Simulation summary

rhombohedral Ba3Ac2Sb2Se3 (space group R3m), compare: mixture by DFT (PBEsol) => volume in PBEsol 36.29 Å³ per atom, formation energy in PBEsol -1.683 eV per atom
TiCoB (space group P-62m), compare: mixture by DFT (PBEsol) => volume in PBEsol 9.97 Å³ per atom, formation energy in PBEsol -0.775 eV per atom
rhombohedral Sr2Ac6O11 (space group R-3m), compare: mixture by DFT (PBEsol) => volume in PBEsol 17.84 Å³ per atom, formation energy in PBEsol -3.210 eV per atom
Cs2CrO4 (space group C2/m), compare: structure by DFT (PBEsol) => volume in PBEsol 20.99 Å³ per atom, formation energy in PBEsol -2.062 eV per atom; vs measured: Cs2CrO4 (Pnma): volume = 20.71 Å³/atom (diffraction), formation enthalpy = -341.57 kcal/mol (298 K)
orthorhombic Li7Rh (space group Pmna), compare: mixture by DFT (PBEsol) => volume in PBEsol 15.63 Å³ per atom, formation energy in PBEsol 0.001 eV per atom
monoclinic LiMgSbO4 (space group C2/m), compare: mixture by DFT (PBEsol) => volume in PBEsol 10.49 Å³ per atom, formation energy in PBEsol -2.002 eV per atom
cubic ordered Hf0.5Zr0.5Co2 (space group F-43m), compare: unasked by DFT (PBEsol) => volume in PBEsol 13.03 Å³ per atom, formation energy in PBEsol -0.383 eV per atom, largest moment on an atom in PBEsol 0.00 μB
monoclinic lithium strontium vanadate (space group P2_1/c), compare: mixture by DFT (PBEsol) => volume in PBEsol 13.37 Å³ per atom, formation energy in PBEsol -2.718 eV per atom